* monoclinic Y4SnTe4 (space group No. 12), -0.75% isotropic strain within the (100) plane: r2SCAN V/N 32.9 Å3/atom
* La2HfSn2 (space group Immm): HSE06 calculated bandgap 0.00 eV
* orthorhombic InGa3P2Sb2 (space group No. 35), P1 ordering: PBEsol energy per atom referenced to the Cmm2 atomic arrangement 0.000 meV per atom
* hexagonal WSiC2 (space group No. 186), keeping the TiSiC2 lattice: SCAN density of states N(E) averaged over approximately E_F ± 0.2 eV 0.512 states/eV per atom
* cubic KH (potassium hydride) (space group No. 225): PET-OMat-S (machine-learned potential) V/N 23.2 Å3/atom; vs expt.: volume 23.15 Å³/atom (diffraction)
* tetragonal Ba2Pd4AuBi3 (space group No. 115): SevenNet-l3i5 (machine-learned potential) (remark: without LO-TO splitting) highest phonon wavenumber at q = 0 (without LO–TO splitting) 125 cm-1
* orthorhombic InGa5P3As3 (space group No. 25): SevenNet-0 (machine-learned potential) Hill shear modulus 28.34 GPa, VRH Young's modulus 74.20 GPa, Poisson's ratio (Voigt–Reuss–Hill average) 0.309, estimated Vickers hardness (empirical correlation) 4.279 GPa, longitudinal sound velocity v_l (polycrystalline) 4.681 km s⁻¹, transverse acoustic velocity v_T in polycrystalline form 2.460 km s⁻¹
* orthorhombic TaMnRhPt (space group No. 47), up-up-down magnetic order: r2SCAN (remark: doubtful) energy relative to the solution from a ferromagnetic initial guess 156.7 meV per Mn atom